First-principles data

According to DFT-r2SCAN, B2 AuLu [Pm3̄m] has an enthalpy of formation of -0.91 eV/atom.
According to DFT-r2SCAN, Mo (molybdenum) [P6₃/mmc] has a net magnetization of 0.00 μ_B/atom.
At the r2SCAN+U level, O₇P₂V [Fdd2] shows a V/N of 12.8 A^3/atom. Experimentally, O7P2V (P21) has a volume of 12.38 Å³/atom (diffraction).
At the r2SCAN+rVV10 level, N₆ScTi₅ [C2/m] shows a net magnetization of 0.00 μ_B/atom.
According to DFT-PBEsol, Zr4SiN2 [Cmcm] has a net magnetization of 0.00 μ_B/atom.
According to DFT-r2SCAN, Al₈Cu₄Dy [I4/mmm] (remark: 4f moments left out) has a net magnetization of 0.00 μ_B/atom.
According to DFT-r2SCAN, the (101) facet of LaTaON₂ (lanthanum tantalum oxynitride) [Fmmm] has a specific surface energy of 1.45 J m⁻².
According to DFT-PBEsol, As₂C₂TiV₃ [P3m1] has an incompressibility of 212 GPa.
According to B3LYP, Ge₁₆Mg₃₁Pd [I4̄3m] has an enthalpy of formation of -0.40 eV/atom.
According to r2SCAN+U, Nb₁₈NiO₃₆Ti₅ [P3] has an incompressibility of 163 GPa.
At the DFT-r2SCAN level, Ni₉SnSr₂ [Cmmm] shows an energy cost of the most favourable interchange of two atoms of different species of 0.08 eV.
At the DFT-r2SCAN level, Ga₂Pt₃Tm [P6₃/mmc] (remark: 4f levels left out) shows a calculated band-gap energy of 0.00 eV.
At the DFT-r2SCAN level, V_Mn[0] in HfIr₂Mn [P4/mmm] shows a net magnetic moment of the vacancy supercell relative to the pristine supercell of 4.65 μB.
According to an optimally tuned hybrid (PBE-based, with a spin-orbit correction), O₉Ta₃Y [P2₁/m] has a calculated smallest vertical gap minus fundamental gap at the optimally tuned hybrid level of 0.15 eV.
At the r2SCAN+rVV10 level, Ga₄S₉Sb₂ [P2₁/m] shows an incompressibility of 30 GPa.
At the DFT-r2SCAN level, Al₆ClN₂Zr₁₀ [C2/m] (no spin) shows an enthalpy of formation of -0.77 eV/atom.
At the r2SCAN+rVV10 level, Gd₅Sb₃ [P6₃/mcm] shows an elongation of the crystal's equilibrium form of 1, a particle flatness (Wulff model) of 1.13, an area fraction of the dominant facet family in the Wulff shape of 29 %, an average surface energy of the equilibrium crystal shape of 1.034 J m⁻², a formation energy ΔE_f for a 5 nm crystallite of -0.890 eV/atom and a Wulff shape sphericity Ψ of 0.96.
At the DFT-PBEsol level, a (331)-oriented L21 AuCuZn₂ surface shows a work function φ of 4.61 eV.
At the DFT-r2SCAN level, Ba₂Co₃O₈ [R3̄m] shows a largest atom-resolved magnetic moment of 0.76 μB, a magnetization of 0.00 T and an E(lowest non-FM order) − E(FM) of -1 meV per magnetic atom.
At the r2SCAN+U level, GdMo₅O₈ [P2₁/c] shows an enthalpy of formation of -1.99 eV/atom.
At the DFT-r2SCAN level, Ba₃O₉Y₄ [R32] shows a net magnetization of 0.00 μ_B/atom.
At the r2SCAN+rVV10 level, V_S[0] in Bi₂Pb₄S₇ [R3̄m] shows a net magnetic moment of the vacancy supercell relative to the pristine supercell of 0.00 μB.
At the rev-vdW-DF2 level, AgBi3 [Cmcm] shows a density ρ of 10.66 g cm⁻³, an energy above the lowest-energy combination of other phases of 100 meV per atom and an electronic density of states at the Fermi level N(E_F) of 0.50 per eV per atom.
According to a hydrogen-like model (on r2SCAN's band mass), Sb_Sn in rutile tin dioxide (remark: a hydrogen-like estimate) has a depth of the defect donor level from the conduction band edge (HSE06 hybrid functional) of 0.03 eV and a HSE06-calculated depth ΔE of the deepest defect level from the closer of E_c and E_v of 0.03 eV.
According to DFT-r2SCAN, a (120)-oriented Al₇Zn₅ surface [Pmm2] has a specific surface energy of 0.82 J m⁻².
At the r2SCAN+rVV10 level, a (100)-oriented Ga₃N₂₀O₅₆Re surface [P1] shows a specific surface energy of 0.17 J m⁻².
According to DFT-PBEsol, HfCoAs [Pnma] has a density ρ of 12.00 g cm⁻³, an energy above the lowest-energy combination of other phases of -176 meV per atom and an electronic density of states at the Fermi level N(E_F) of 0.12 per eV per atom.
According to r2SCAN+rVV10, a (112̄2)-oriented Mg₄O₉Sb₂ surface [P3̄c1] has an E_vac − E_VBM of 5.54 eV.
According to r2SCAN+rVV10, O₂PbY₂ [I4/mmm] has an enthalpy of formation of -2.84 eV/atom.
According to DFT-r2SCAN, In₉Nd₁₁Ni₄ [Cmmm] has an incompressibility of 62 GPa.
At the DFT-r2SCAN level, a (110)-oriented Nb₃Pt surface [Fm3̄m] shows a work function φ of 4.50 eV.
At the DFT-r2SCAN level, Fe₄MnTi [F4̄3m] shows a net magnetization of 1.89 μ_B/atom.